Computed values

Li4NCl (R-3m, no. 166); r2SCAN; cell volume per atom 12 Å3/atom
InTaS3I (Pc); r2SCAN+rVV10; cell volume per atom 28 Å3/atom
Ni2LaSrO4 (I4/mmm, no. 139); r2SCAN; cell volume per atom 13 Å3/atom
Cs2TlBiBr6 (C2/m); r2SCAN+rVV10; cell volume per atom 39 Å3/atom
caesium hexafluoroantimonate (CsSbF6) (F-43m, no. 216); PBE0; cell volume per atom 26 Å3/atom [observed: CsSbF6 (R-3): volume = 18.62 Å³/atom (diffraction)]
VK2F6 (C2/m, no. 12); r2SCAN+U; cell volume per atom 14 Å3/atom
Cs3GaICl5 (F-43m); PBE; cell volume per atom 40 Å3/atom
antiperovskite Ca3GeN; PBE; cell volume per atom 22 Å3/atom [observed: volume = 21.53 Å³/atom (diffraction)]
ordered LiLaSb1.5As0.5 (P4mm, no. 99); r2SCAN; cell volume per atom 26 Å3/atom
Be2CaP2 (P-3m1, no. 164); LAK; cell volume per atom 16 Å3/atom
rubidium silicofluoride (Rb2SiF6) (Fm-3m, no. 225); r2SCAN0; cell volume per atom 16 Å3/atom
thallium bismuth disulfide (TlBiS2) (R-3m, no. 166); PBE; cell volume per atom 28 Å3/atom [observed: volume = 26.59 Å³/atom (295 K, diffraction)]
HfU3N4 (I4/mmm, no. 139); r2SCAN; cell volume per atom 14 Å3/atom
Pt3Pd2NiFe2 (Pmm2, no. 25); r2SCAN; cell volume per atom 14 Å3/atom
RhNbTi2 (Fm-3m, no. 225); r2SCAN; cell volume per atom 16 Å3/atom
MnLi2SiS4 (I-4, no. 82); r2SCAN; cell volume per atom 20 Å3/atom
Mo2VTiO6 (R3, no. 146); r2SCAN+U+rVV10; cell volume per atom 11 Å3/atom
URhB (P63/mmc); PBE; cell volume per atom 15 Å3/atom
AuMn2Rb3F12 (Pmm2, no. 25); r2SCAN+U; cell volume per atom 17 Å3/atom
CuLi2Ge (F-43m, no. 216); PBE; cell volume per atom 13 Å3/atom
TaAlMg2O6 (R3, no. 146); PBE; cell volume per atom 10 Å3/atom
ordered In0.5Al0.5Cl2 (Pnma, no. 62); r2SCAN+rVV10; cell volume per atom 28 Å3/atom [observed: volume = 29.78 Å³/atom (298 K, diffraction)]
NiSrF5 (C2/m, no. 12); r2SCAN+U; cell volume per atom 12 Å3/atom
PtLuSi (P-62m, no. 189); r2SCAN; cell volume per atom 17 Å3/atom
CdK2Ge (Cmcm, no. 63); r2SCAN; cell volume per atom 34 Å3/atom
Ac2OC2N4 (C2/c, no. 15); PBE; cell volume per atom 15 Å3/atom
RuCsSe2 (C2/c, no. 15); r2SCAN; cell volume per atom 33 Å3/atom
vanadium ferrite (Fe2VO4) (Imm2, no. 44); r2SCAN; cell volume per atom 10 Å3/atom
CdBiO3 (R3, no. 146), without spin polarization; r2SCAN+D4; cell volume per atom 14 Å3/atom
Mn4ThLi2Ge4 (I4/mmm, no. 139); r2SCAN; cell volume per atom 18 Å3/atom
Zn3Co2Ca (P6/mmm, no. 191); r2SCAN; cell volume per atom 16 Å3/atom
TiU2O6 (C2/c, no. 15); r2SCAN+U; cell volume per atom 13 Å3/atom